Computed values

| Formula | Symmetry | Case | Theory | Result | measured |
|---|---|---|---|---|---|
| cubic perovskite RbMgF3 | Pm-3m | - | PBEsol | arithmetic mean of the Voigt and Reuss shear moduli 45.77 GPa; aggregate Young's modulus Y (VRH) 113.2 GPa; c11 126.6 GPa; c12 44.39 GPa; c44 49.18 GPa; ω_max(Γ) of the simulation cell 453.7 cm-1 | - |
| SnSe | Fm-3m | using the CdSe cell parameters | r2SCAN | arithmetic mean of the Voigt and Reuss shear moduli 34.69 GPa; aggregate Young's modulus Y (VRH) 93.42 GPa; c11 258.8 GPa; c12 22.74 GPa; c44 10.19 GPa; VRH Poisson's ratio 0.346 | unstrained SnSe (Pnma): Poisson's ratio 0.37 (ultrasonic pulse echo); unstrained SnSe (α, Pnma): shear modulus 16 GPa, Young's modulus 39 GPa |
| PbZrO3 | Pm-3m | using the PbTiO3 cell parameters | PBE | arithmetic mean of the Voigt and Reuss shear moduli 111.6 GPa; aggregate Young's modulus Y (VRH) 297.8 GPa; c11 571.1 GPa; c12 163.0 GPa; c44 72.73 GPa | unstrained PbZrO3 (cubic perovskite, Pm-3m): C11 180.3 GPa (single crystal, paraelectric phase, softened close to the antiferroelectric transition temperature, Brillouin light scattering), C44 71.3 GPa (single crystal, paraelectric phase, about 151 K above the antiferroelectric transition, Brillouin light scattering) |
| InGaAlN3 | P3m1 | - | PBEsol | arithmetic mean of the Voigt and Reuss shear moduli 82.35 GPa; aggregate Young's modulus Y (VRH) 212.4 GPa; c11 297.9 GPa; c12 105.6 GPa; c13 87.07 GPa | - |
| SrHfO3 | Pm-3m | on the lattice of SrTiO3 | PET-MAD-S 1.6 (machine-learned potential) | arithmetic mean of the Voigt and Reuss shear moduli 154.4 GPa; aggregate Young's modulus Y (VRH) 401.1 GPa; c11 695.9 GPa; c12 150.8 GPa; c44 103.5 GPa; VRH Poisson's ratio 0.299 | unstrained SrHfO3 (orthorhombic perovskite, Pnma): shear modulus 87.9 GPa (ceramic, 298 K, 91% dense, ultrasonic pulse-echo), Young's modulus 220 GPa (ceramic, 298 K, 91% dense, ultrasonic pulse-echo) |
| LiScTe2 | R-3m | - | PET-OMat-S (machine-learned potential) | arithmetic mean of the Voigt and Reuss shear moduli 21.95 GPa; aggregate Young's modulus Y (VRH) 54.46 GPa; c11 73.84 GPa; c12 19.93 GPa; c13 18.84 GPa; c33 54.97 GPa | - |
| hexagonal CdS | - | - | PBE | arithmetic mean of the Voigt and Reuss shear moduli 17.06 GPa; aggregate Young's modulus Y (VRH) 46.23 GPa; c11 77.38 GPa; c12 44.10 GPa; c13 37.61 GPa | shear modulus 15 GPa (hexagonal, 293 K, polycrystal average from single-crystal data), Young's modulus 42 GPa (hexagonal, 293 K, polycrystal average from single-crystal data), C11 86.5 GPa (greenockite, single crystal, 298 K), C12 50.4 GPa (wurtzite), C13 51 GPa |
| Al4PAsSb2 | P3m1 | - | PET-MAD-S 1.6 (machine-learned potential) | arithmetic mean of the Voigt and Reuss shear moduli 33.52 GPa; aggregate Young's modulus Y (VRH) 84.98 GPa; c11 106.1 GPa; c12 41.19 GPa; c13 30.49 GPa; c33 132.4 GPa | - |
| PbSnO3 | Cmcm | using the PbGeO3 cell parameters | MACE-MPA-0+D3(BJ) (machine-learned potential) | arithmetic mean of the Voigt and Reuss shear moduli 69.96 GPa; aggregate Young's modulus Y (VRH) 188.2 GPa; VRH Poisson's ratio 0.345; longitudinal sound velocity vl (polycrystalline) 5.462 km/s; vt (polycrystal) 2.658 km/s; Debye characteristic temperature from elastic data 382.7 K | - |
| Ga4AlAsSb4 | Cm | - | PET-MAD-S 1.6 (machine-learned potential) | arithmetic mean of the Voigt and Reuss shear moduli 31.48 GPa; aggregate Young's modulus Y (VRH) 78.52 GPa | - |
| Sc3TiN4 | Pm-3m | - | r2SCAN | arithmetic mean of the Voigt and Reuss shear moduli 184.9 GPa; aggregate Young's modulus Y (VRH) 438.3 GPa; c11 473.5 GPa; c12 111.1 GPa; c44 187.5 GPa | - |
| Nb5MoC3As3 | P3m1 | - | PET-MAD-S 1.6 (machine-learned potential) | arithmetic mean of the Voigt and Reuss shear moduli 94.57 GPa; aggregate Young's modulus Y (VRH) 245.1 GPa; c11 305.1 GPa; c12 118.0 GPa; c13 156.3 GPa; c33 340.0 GPa | - |